r2SCAN+SOC predicts that Ta2Au2In (space group I4/mmm) (on the lattice of Ta2Rh2In) has a near-Fermi-level density of states (DOS, window half-width ≈ 0.2 eV) of 0.930 states/eV per atom. HSE06 predicts that Mn2As5P3 (space group P1) has a harmonic average of the effective mass of holes over crystal directions of 1.518 m₀ and an energy of mixing ΔE$_{mix}$ (reference states: MnP$_{4}$ and MnAs$_{4}$, both in space group P$\bar{1}$) of 51.78 meV atom⁻¹. PET-OMAD-S (machine-learned potential) predicts that monoclinic InAlAg$_{2}$O$_{4}$ (space group C2/m) has a polycrystalline shear wave velocity of 2.501 km/s and a θ$_{D}$ from elastic constants of 358.5 K. SevenNet-0 (machine-learned potential) predicts that rhombohedral Sn$_{4}$Cu$_{2}$Pd (space group R$\bar{3}$m) has a Voigt–Reuss–Hill shear modulus of 13.66 GPa, an E$_{Hill}$ of 38.53 GPa, an elastic modulus C$_{11}$ of 90.75 GPa, an elastic modulus C$_{12}$ of 67.74 GPa, an elastic modulus C$_{13}$ of 63.84 GPa and an elastic modulus C$_{33}$ of 75.40 GPa. PBEsol predicts that GeC (space group R3m) has a static dielectric constant κ of 11. LDA predicts that orthorhombic Pd$_{5}$Mg (space group Cmmm) (at 3 GPa) has a cell volume per atom of 14 Å^3/atom. HSE06 gives tetragonal GaNbTiHf (space group P4mm) an elastic modulus C$_{13}$ of 94.62 GPa, an elastic modulus C$_{33}$ of 167.3 GPa, an elastic modulus C$_{44}$ of 77.41 GPa, an isotropic Poisson ratio (VRH) of 0.360, an aggregate compressional wave velocity V$_{P}$ of 4.433 km/s and a polycrystalline shear wave velocity of 2.072 km/s. PET-OMat-S (machine-learned potential) predicts that orthorhombic PdSi (-2.4% uniaxial strain along [001]) (remark: without LO-TO splitting) has a highest optical phonon frequency at Γ of 371 cm^-1. r2SCAN+D4 predicts that trigonal AlAsSiSe (space group P3m1) has a computed energy band gap of 1.2 eV. PBEsol gives tetragonal AlGa$_{3}$La (space group I4mm) (remark: without LO-TO splitting) a highest optical phonon frequency at Γ of 331 cm^-1. r2SCAN predicts that tetragonal scheelite VBiO$_{4}$ (space group I4$_{1}$/a) (+2% biaxial strain in the (001) plane) has a cell volume per atom of 13 Å^3/atom. When unstrained VBiO4 (Pbcn) is measured, the volume is 13.51 Å³/atom (diffraction). HSE06 gives rhombohedral Al$_{2}$In$_{5}$P$_{4}$As$_{3}$ (space group R3m) (+1.6% biaxial strain in the (0001) plane) a computed direct band gap of 1.222 eV, a strain energy of 5.793 meV atom⁻¹ and an average in-plane stress (σ$_{xx}$ + σ$_{yy}$)/2 (tensile > 0) of 2.247 GPa. PBEsol predicts that tetragonal Al$_{2}$Ir$_{3}$Sc (space group P4/mmm) has an E$_{f}$ of -0.9 eV/atom. HSE06 predicts that cubic Ir$_{3}$V (space group Pm$\bar{3}$m) has a near-Fermi-level density of states (DOS, window half-width ≈ 0.2 eV) of 0.331 states/eV per atom and an average Fermi velocity of 6.841 10⁵ m/s. EAM (force field) predicts that B19 AuTi (space group Pmma) (remark: without LO-TO splitting) has a highest optical phonon frequency at Γ of 217 cm^-1. MACE-MPA-0 (machine-learned potential) gives tetragonal Co$_{2}$B (space group I4/mcm) (+0.8% biaxial strain in the (001) plane) a cell volume per atom of 9 Å^3/atom. Measurements on unstrained Co2B (I4/mcm) find a volume of 8.85 Å³/atom (diffraction). HSE06 predicts that tetragonal HgK$_{2}$GeSe$_{4}$ (space group I$\bar{4}$2m) has a computed direct band gap of 2.605 eV. PBEsol predicts that SrMgNiGa (space group R3m) has a bulk resistivity × MFP, directional mean of 14.80 10⁻¹⁶ Ω m², a basal-plane resistivity scaling figure of merit (ρ$_{0λ}$) of 11.25 10⁻¹⁶ Ω m², a c-axis resistivity–mean free path product of 40.27 10⁻¹⁶ Ω m², an isotropic Poisson ratio (VRH) of 0.272, an aggregate compressional wave velocity V$_{P}$ of 4.118 km/s and a polycrystalline shear wave velocity of 2.304 km/s. PET-OMAD-S+D3(BJ) (machine-learned potential) predicts that monoclinic ZrCu$_{2}$S$_{3}$ (space group C2/m) has a bulk modulus B of 70 GPa. TASK gives SnInBiSe (space group P3m1) an effective mass of electrons of 0.30 m₀. PBEsol predicts that cubic Na$_{2}$KP (space group Fm$\bar{3}$m) has an elastic modulus C$_{44}$ of 17.15 GPa, an isotropic Poisson ratio (VRH) of 0.250, an aggregate compressional wave velocity V$_{P}$ of 4.655 km/s, a polycrystalline shear wave velocity of 2.687 km/s and a θ$_{D}$ from elastic constants of 312.5 K. LDA predicts that trigonal TlScGeCl$_{6}$ (space group P312) has an E$_{f}$ of -1.6 eV/atom. PBEsol predicts that tetragonal BeNaAs (space group P4/nmm) has a static dielectric constant κ of 14. HSE12s predicts that tetragonal IrMo (space group P4/mmm) (remark: without LO-TO splitting) has a highest optical phonon frequency at Γ of 173 cm^-1.